Simulation summary

- Zr2AlSiTe2 (P-4m2): r²SCAN volume 21.7 Å³/atom
- CoPt4 (I4/mmm): PBEsol volume 14.2 Å³/atom
- TaNi12In2Te2 (I4mm): r²SCAN formation energy -0.17 eV/atom
- Ti2O3F2 (Cmmm): r²SCAN+rVV10 shear modulus 70 GPa, Young's modulus 186 GPa
- Al5Ti2Ge (P-4m2), (111) facet: r²SCAN surface energy 1.64 J/m2
- V2Ho2O7 (Fd-3m), (110) facet: r²SCAN surface energy 1.03 J/m2
- Ni4B3 (P21/c), (001) facet, NSP calculation: r²SCAN work function 4.80 eV
- SnAl3ZnAs5 (C222): r²SCAN formation energy -0.44 eV/atom
- Zn2MgS3 (Cmc21), (100) facet: r²SCAN adsorption energy of whole H2 in r2SCAN -0.06 eV
- CaCuSe4O10 (P-1): r²SCAN+U+rVV10 volume 14.6 Å³/atom
- Ca3P2O8 (R-3): r²SCAN volume 11.4 Å³/atom [experiment: Ca3P2O8 (R-3m): volume 11.42 Å³/atom (diffraction)]
- ordered Ga0.5Al0.5P (P-4m2): r²SCAN formation energy -0.63 eV/atom